{"compound": "Mg2CoZn2Cd", "space_group": "C2/m, #12", "method": "HSE06", "near-Fermi-level density of states (DOS, window half-width ≈ 0.2 eV) [states/eV per atom]": 0.269, "spin polarization around the Fermi energy [%]": -17.70, "maximum atom-resolved spin moment [μ_B]": 1.972}
{"compound": "Ca3GaO", "space_group": "Pm-3m, #221", "method": "MACE-MPA-0 (machine-learned potential)", "volume [Å³/atom]": 22.2}
{"compound": "Y2GeSi2", "space_group": "Immm, #71", "method": "optB88-vdW", "formation energy [eV per atom]": -0.71}
{"compound": "wurtzite aluminium antimonide", "system": "-0.75% equibiaxial strain in (0001)", "method": "PBEsol on HSE06 bands with spin–orbit coupling", "directionally averaged electron mobility at 300 K [cm²/(V s)]": 257.1, "mean μe in the strained plane at 300 K [cm²/(V s)]": 202.3, "electron mobility μe normal to the strain plane at 300 K [cm²/(V s)]": 366.7, "orientation-averaged mobility of holes at 300 K [cm²/(V s)]": 993.5, "average hole mobility in the strained plane at 300 K [cm²/(V s)]": 1280, "mobility of holes along the normal to the strained plane at T = 300 K [cm²/(V s)]": 420.2, "experiment": "unstrained AlSb (F-43m): electron mobility 200 cm²/(V s) (295 K, Hall mobility); unstrained AlSb (ZnS type, F-43m): hole mobility 420 cm²/(V s)"}
{"compound": "MoSiB4", "space_group": "Immm", "method": "BEEF-vdW", "near-Fermi-level density of states (DOS, window half-width ≈ 0.2 eV) [states/eV per atom]": 0.262}
{"compound": "Sn2PtS3Se3", "space_group": "P3m1", "system": "+2.4% uniaxial strain along [0001], other dimensions held", "method": "PET-OMat-S+D3(BJ) (machine-learned potential)", "ΔE vs. the undeformed cell [meV atom⁻¹]": 1.346, "uniaxial stress σ (positive in tension) [GPa]": 0.722}
{"compound": "La6In2NO", "space_group": "Fm-3m, #225", "method": "PET-OMAD-S (machine-learned potential)", "Voigt–Reuss–Hill shear modulus [GPa]": 27.42, "polycrystalline Young's modulus (Hill) [GPa]": 72.07, "elastic constant C11 [GPa]": 116.4, "elastic constant C12 [GPa]": 38.78, "elastic constant C44 [GPa]": 21.67, "Poisson's ratio (Voigt–Reuss–Hill average)": 0.314}
{"compound": "Ba2Ir", "space_group": "P63mc, #186", "method": "r²SCAN+SOC", "formation energy [eV per atom]": -0.10}
{"compound": "Na4BaBi2", "space_group": "R-3m", "method": "PET-MAD-S 1.6 (machine-learned potential)", "elastic constant C44 [GPa]": 11.60, "Poisson's ratio (Voigt–Reuss–Hill average)": 0.207, "longitudinal wave velocity of the polycrystalline aggregate [km/s]": 2.950, "S-wave velocity of the polycrystalline material [km/s]": 1.794, "θD^el [K]": 183.6}
{"compound": "Hf2TaSe4Te2", "space_group": "P3m1", "system": "-0.5% uniaxial strain along [1-100]", "method": "rVV10", "calculated band gap [eV]": 0.00}
{"compound": "InAl4As4P", "space_group": "R3m, #160", "method": "HSEsol", "calculated direct gap Eg,dir [eV]": 1.824}
{"compound": "RbLiZnS2", "space_group": "C2/c", "system": "+4.5% biaxial strain in the (100) plane, other dimensions held", "method": "OFR2", "ΔE vs. the undeformed cell [meV atom⁻¹]": 21.47, "average of the two in-plane principal stresses (tension taken as positive) [GPa]": 3.373}
{"compound": "tin monophosphide", "space_group": "R3m, #160", "method": "RPA@r²SCAN", "formation energy [eV per atom]": 0.00}
{"compound": "Na3AlAs2", "space_group": "Ibam, #72", "method": "r²SCAN+D3(BJ)-ATM", "formation energy [eV per atom]": -0.66}
{"compound": "Al5As3Sb2", "space_group": "Imm2", "system": "+1% biaxial strain in the (001) plane", "method": "HSE06", "calculated band gap [eV]": 1.40}
{"compound": "Ca2HgGe", "space_group": "Fm-3m", "method": "HISS+SOC", "calculated band gap [eV]": 0.20}
{"compound": "WPtCd", "space_group": "P4/nmm, #129", "method": "r2SCAN", "lowest zone-center optical phonon frequency (negative if imaginary) [cm⁻¹]": 25.27}
{"compound": "MgRh2Si", "space_group": "Fm-3m", "method": "PBEsol", "K0 [GPa]": 201}
{"compound": "GeSn2Te3", "space_group": "P-3m1", "method": "r2SCAN", "formation energy [eV per atom]": -0.16}
{"compound": "NaYOsH6", "space_group": "F-43m", "system": "at 8 GPa", "method": "r2SCAN", "lowest zone-center optical phonon frequency (negative if imaginary) [cm⁻¹]": 182.4, "orientationally averaged electronic relative permittivity εr,∞": 4.994, "static refractive index n(0) averaged over directions": 2.235, "Δn (ne − no)": 0.000}
{"compound": "NbNO", "space_group": "I41md, #109", "method": "PBEsol", "lowest zone-center optical phonon frequency (negative if imaginary) [cm⁻¹]": 86.83, "mean phonon thermal conductivity κph at a temperature of 300 K [W/mK]": 8.839, "lattice contribution to the thermal conductivity normal to the c axis at 300 K [W/mK]": 11.14, "Tr(κL)/3 at 300 K with zero isotopic mass variance [W/mK]": 8.841}
{"compound": "Mg3Te2S", "space_group": "Cc, #9", "method": "PBEsol", "remark": "without LO-TO splitting", "highest phonon wavenumber at q = 0 (without LO–TO splitting) [cm⁻¹]": 317}
{"compound": "MnZnSi", "space_group": "I4/mmm, #139", "method": "r2SCAN", "remark": "without LO-TO splitting", "highest phonon wavenumber at q = 0 (without LO–TO splitting) [cm⁻¹]": 448}
{"compound": "ZrAuCu2", "space_group": "Pmm2, #25", "method": "EAM (force field)", "remark": "doubtful: it relaxed to a cell whose proportions differ from the given one's by over 8%", "lowest zone-center optical phonon frequency (negative if imaginary) [cm⁻¹]": 101.6}
{"compound": "SrGaAlTe4", "space_group": "P4/nbm, #125", "method": "PET-OMat-S (machine-learned potential)", "volume [Å³/atom]": 34.2}
{"compound": "aluminium", "space_group": "Cmcm, #63", "method": "r2SCAN", "volume [Å³/atom]": 17.3, "experiment": "Al (Fm-3m): volume 16.41 Å³/atom (diffraction)"}
{"compound": "HfZr2S6", "space_group": "R-3, #148", "method": "HSE06+D3", "remark": "without LO-TO splitting", "highest phonon wavenumber at q = 0 (without LO–TO splitting) [cm⁻¹]": 335}
{"compound": "K2HfCl2I4", "space_group": "C2/m, #12", "method": "LDA", "calculated direct gap Eg,dir [eV]": 2.074}
{"compound": "Pb2HgSn3Se6", "space_group": "C2/m, #12", "method": "MACE-MPA-0 (machine-learned potential)", "volume [Å³/atom]": 28.7}
{"compound": "ZrTiSi", "space_group": "I4/mmm, #139", "method": "r2SCAN", "near-Fermi-level density of states (DOS, window half-width ≈ 0.2 eV) [states/eV per atom]": 0.910}
{"compound": "InGa3P4", "space_group": "Pm, #6", "system": "under 6 GPa", "method": "PBE0", "remark": "without LO-TO splitting", "highest phonon wavenumber at q = 0 (without LO–TO splitting) [cm⁻¹]": 421}
{"compound": "Cd3Pt6CoNi2", "space_group": "C2/m, #12", "method": "AM05", "net magnetic moment μ [μB per atom]": 0.34}